Simulation summary

With PBEsol with the coupling to phonons, we obtain for rhombohedral Cu3H2 [R-3c] a Sommerfeld coefficient of 3.53 mJ/(mol K²).

With HSE06+D3, we obtain for orthorhombic CdBiO2Cl [Pnma] a cell volume per atom of 19.9 Å³ per atom. In the lab, CdBiO2Cl (P21/m) shows a volume of 18.65 Å³/atom (293 K, diffraction).

With r²SCAN, of the electrons alone, at long wavelengths, we obtain for CsSiI3 [R3m] a Δn of 0.046 and a refractive index of 2.754.

With r²SCAN, we obtain for tetragonal Al2ZnGeSb4 [I-42m] a formation energy per atom of -0.15 eV per atom.

Calculations on a (221)-oriented surface of orthorhombic BePt6Ir2Si3 [Cmmm] with r²SCAN yield a surface formation energy of 2.18 J m-2.

With r²SCAN, we obtain for orthorhombic Ti2CaO5 [Cmcm] an optical dielectric constant of 5.13, a min ω_opt(Γ) of 109 cm^-1, a frequency of the highest optical mode at the Γ point (LO–TO splitting included) of 815 cm^-1, a mean polar phonon frequency of 192 cm^-1 and a minimum eigenvalue of the static dielectric tensor of 25.2.

Calculations on the (210) surface of CuSi2 [Fm-3m] with r²SCAN yield a surface formation energy of 0.67 J m-2.

Calculations on cubic PbAg6Br8 [Fm-3m] with HSE06 yield a calculated direct gap Eg^dir of 2.18 eV.

With r²SCAN+rVV10, we obtain for K2Ba4Zn5Sn29 [R3] a cell volume per atom of 32.3 Å³ per atom.

With r²SCAN, we obtain for cubic Ga4Mg7Ba2K2F24 [Fd-3m] a direction-averaged CLTE at 300 K (full QHA with r2SCAN) of 24.0 ×10⁻⁶ K⁻¹ and a fraction of the positive contribution to thermal expansion canceled by modes with negative Grüneisen parameters at 300 K (r2SCAN) of 0.00 %.

With r²SCAN, we obtain for orthorhombic FePa2B10 [Pbam] a magnetic moment of 0.00 μB/atom.

With r²SCAN+U+rVV10, we obtain for orthorhombic VSiF8 [Pmna] a highest magnetic moment on any atom of 0.75 μ_B, a saturation magnetic polarisation Js of 0.00 T and a ferromagnetic stabilization energy relative to the lowest competing magnetic order of -9 meV per magnetic atom.

With r²SCAN, we obtain for a (121)-oriented surface of orthorhombic perovskite lanthanum gallium oxide an ionization potential (IP) of 6.40 eV.

Calculations on Tl2MgNiAl10F36 [P3m1] with HSE06 yield a calculated energy band gap of 6.70 eV.

With r²SCAN, we obtain for orthorhombic MnGeO4 [Cmmm] (temperature: 300) (remark: without scattering by spins) a maximum directional lattice thermal conductivity at 300 K from the Boltzmann transport equation with r2SCAN of 65.57 W/m·K, a directionally averaged lattice thermal conductivity κl at 300 K for a monoisotopic composition (Peierls–Boltzmann equation, r2SCAN) of 46.90 W/m·K, a lattice thermal conductivity along the a axis at 300 K from the Boltzmann transport equation with r2SCAN of 39.41 W/m·K, a phonon thermal conductivity along b at 300 K from r²SCAN Boltzmann transport calculations of 31.07 W/m·K and a r2SCAN BTE lattice thermal conductivity along c at 300 K of 65.57 W/m·K.

With MPB, on r²SCAN with the gap of HSE06, we obtain for orthorhombic AlAgP2S6 [Pbca] a lower wavelength bound of a waveguide's anomalous-dispersion regime of 670 nm.

Calculations on cubic KTaO3 (potassium metatantalate) [Pm-3m] with r²SCAN, without spin-orbit coupling, over all directions yield an electron band mass of 0.46 m_e. Experimentally, it has an electron mass of 0.69 m_e (perovskite).

With r²SCAN, we obtain for Ti3TaFe2NiIrAs4 [Pmm2] a cell volume per atom of 15.4 Å³ per atom.

With r²SCAN, we obtain for monoclinic HfGeBr4Cl2 [Cm] a calculated energy band gap of 3.57 eV.

With r²SCAN+rVV10, we obtain for a (10-11)-oriented surface of rhombohedral BiLiSe2 [R-3m] a surface formation energy of 0.54 J m-2.

Calculations on Hf15SiO32 [I-42m] with r²SCAN yield a calculated energy band gap of 5.04 eV.

With LDA, we obtain for tetragonal BeAu2 [I4/mmm] a cell volume per atom of 13.6 Å³ per atom.

With HSE06, we obtain for orthorhombic GaIrSi [Cmce] a calculated energy band gap of 0.36 eV.

With r²SCAN, from the Fermi surface, we obtain for rhombohedral AlS2 [R3m] a mean plasma energy ħω_p from r²SCAN of 4.46 eV.

Calculations on a (110)-oriented surface of tetragonal In2Mg6N [P4/mmm] with r²SCAN yield a surface formation energy of 0.87 J m-2.

With r²SCAN+U, we obtain for monoclinic WSi2O6 [C2/c] a density of 5.02 g/cm³ and a decomposition energy ΔEd (compound minus competing phases) of 84 meV per atom.

With r²SCAN, we obtain for Ta9W [Cmme] a K0 of 210 GPa.

Calculations on a (201)-oriented surface of monoclinic Sn2HfS4 [C2/m] with r²SCAN+rVV10 yield a surface formation energy of 0.25 J m-2.

With r²SCAN+rVV10, we obtain for CrB-type strontium monogermanide [Cmcm] a maximum Drude plasma frequency of 3.37 eV and a plasma frequency anisotropy ωp,max/ωp,mid of 1.4.

Calculations on tetragonal VMgO2 [P4/mmm] with r²SCAN+U yield a highest magnetic moment on any atom of 2.18 μ_B, a saturation magnetic polarisation Js of 0.00 T and a ferromagnetic stabilization energy relative to the lowest competing magnetic order of -289 meV per magnetic atom.

Calculations on tetragonal LaPb4NaSe6 [I41/amd] (temperature: 600, bands: hse06, carriers: holes, doping: 19) with r²SCAN's bands fitted to HSE06's (with spin-orbit coupling) yield a band gap used in the calculation (HSE06 with spin-orbit coupling) of 0.86 eV.

With r²SCAN, we obtain for Fe2HfSi [Fm-3m] a K0 of 230 GPa.